| formula | space group | system | method | volume [Å³/atom] | experiment |
|---|---|---|---|---|---|
| PtCu2 | C2/m | - | EAM (force field) | 12.2 | - |
| BiSbTe3 | Cm | - | PBE+D3(BJ) | 32.6 | - |
| InGaPAs | Cm | - | MACE-MPA-0+D3(BJ) (machine-learned potential) | 24.4 | - |
| GeSi3 | P-4m2 | +3% biaxial strain in the (100) plane | MACE-MPA-0 (machine-learned potential) | 22.0 | - |
| CuZr | Cm | - | DFT-PBE | 17.6 | - |
| LaLuAl2O6 | I-42m | - | DFT (r2SCAN) | 10.4 | - |
| Co2Ir | I4/mmm | pressurized to 10 GPa | SCAN | 11.3 | - |
| NaAgCl2 | Amm2 | - | DFT-PBEsol | 21.9 | - |
| zirconium titanate | P2/c | - | DFT-PBE | 13.1 | - |
| Ga2InB3N6 | P3m1 | - | DFT-PBE | 9.4 | - |
| In3As2Sb | P3m1 | +1.5% uniaxial deformation along [11-20] | PET-OMat-S (machine-learned potential) | 32.1 | - |
| PbGe5 | P3m1 | - | DFT-PBE | 26.9 | - |
| Ru11Rh | Pmm2 | - | SevenNet-l3i5 (machine-learned potential) | 13.9 | - |
| h-TiAl2 | - | ε_biax = -1.2% in the (001) plane | DFT-PBEsol | 15.3 | unstrained TiAl2 (Cmmm): volume = 16.09 Å³/atom (diffraction) |
| Sc3In2N5 | R-3m | ε_biax = -0.8% in the (0001) plane | CHGNet 0.3.0 (machine-learned potential) | 12.0 | - |
| GeSb2S4 | I-4m2 | at 1 GPa | DFT-PBE | 23.1 | - |
| In3GaPAs3 | R3m | - | DFT-PBEsol | 26.1 | - |
| InAlO3 | I4/mcm | - | DFT (LDA) | 9.7 | - |
| EuBi2O4Br | P4/mmm | ε_biax = -2.4% in the (001) plane | PET-OMat-S (machine-learned potential) | 17.9 | unstrained EuBi2O4Br (P4/mmm): volume = 17.46 Å³/atom (diffraction) |
| Ag2InGaS4 | I-4 | - | DFT-PBE | 23.6 | - |
| Ba3TaTi2O9 | P4/mmm | -3% uniaxial deformation along [110] | MACE-MPA-0 (machine-learned potential) | 13.5 | - |
| BaSrHfPbO6 | F-43m | - | DFT (r2SCAN) | 14.8 | - |
| 2H-silicon carbide | - | - | DFT (LDA) | 10.3 | volume = 10.34 Å³/atom (diffraction) |
| WC-type molybdenum phosphide | - | - | r2SCAN+rVV10 | 14.3 | volume = 14.35 Å³/atom (diffraction) |